Computed values

fcc argon by rVV10 -> shear modulus (Hill average) 2.55 GPa, Young's modulus (Hill average) 6.55 GPa, elastic constant C11 6.91 GPa, elastic constant C12 4.14 GPa, elastic constant C44 3.83 GPa [experimental value: shear modulus 1 GPa (solid, 76.8 K, Hill average of single-crystal elastic constants), Young's modulus 3.5 GPa (solid, 0 K), C11 4.39 GPa (solid, single crystal, extrapolated to 0 K), C12 1.49 GPa (single crystal, 82 K, Brillouin scattering), C44 2.25 GPa (fcc, 10 K)]
aluminum vanadium niobium oxide (AlVNb₂O₈) in No. 8, AFM, alternating (110) planes by r²SCAN -> largest spin moment on one atom 1.754 μB, energy relative to the ferromagnetic start -13.13 meV per V atom
ordered In₀.₅Al₁.₅NP in No. 35, keeping the InAl₃N₂As₂ lattice by HSE -> calculated band gap 0.00 eV
Ti₃GeO in No. 221 by AM05 (remark: doubtful) -> net magnetic moment 0.17 μB per atom
intermetallic Al₃NiRu in No. 156 by r²SCAN -> volume 14.5 Å³ per atom
gold thallium bromide (AuTlBr₄) in No. 12 by SCAN (remark: doubtful: it includes the strain energy of another functional's geometry) -> formation energy -0.62 eV per atom
magnesium dicarbide (MgC₂) in No. 136, under biaxial strain of -0.8% in the (001) plane by DFT-LDA -> volume 12.1 Å³ per atom
C₁₄H₄Se₁₂ in No. 4, keeping the C₁₄H₄S₁₂ lattice by HSE06+D3 -> mean distance to the nearest neighbour 1.486 Å, mean distance from the Se site to its 2 nearest neighbours 1.887 Å